First-principles data

A lithium dopant on a zinc site (site 2 of 4) in Cd2Zn4STe5 (P1) (1 out of 8) was studied in WC (remark: doubtful: it includes the strain energy of another functional's geometry), where its substitution energy E_sub equals -0.08 eV. Within r2SCAN meta-GGA, a (100)-oriented surface of V7Sn (I4/mmm) (t_film = 6.4 Å) is found to have a γ_surf of 2.45 J/m². Within HSE06 hybrid DFT, a (10-10)-oriented surface of Ca2RhZn3 (P63/mmc) (t_film = 9.2 Å) (remark: doubtful: it includes the strain energy of another functional's geometry) is found to have a γ_surf of 0.72 J/m². Within r2SCAN+D3(BJ)-ATM+SOC, a calcium dopant on a lutetium site in hexagonal lutetium trihydride (1 out of 6) is found to have a substitution energy E_sub of 1.96 eV. A (10-10)-oriented surface of Y3AgAl3Ge2 (P-62m) (t_film = 6.0 Å) was studied in HSE06 hybrid DFT (remark: doubtful: it includes the strain energy of another functional's geometry), where its γ_surf equals 1.15 J/m². Si2SO3 (C2) was studied in revTPSS, where its atomic volume equals 17.1 Å³ per atom. Within DFT (PBEsol), the (010) surface of CsSnFBr2 (P21/m) (8.7 Å film) (remark: doubtful: the cells may differ in a second way, such as a distortion that only some of them made, so their differences needn't come from the stated change) is found to have a CBM depth below vacuum of 2.62 eV. Within DFT-LDA, double perovskite Ba2NiMoO6 (Fm-3m) is found to have a largest atomic spin magnetic moment of 1.565 μ_B. When it is measured, the ordered moment is 2.04 μB (for Ni, by neutron diffraction, on a powder).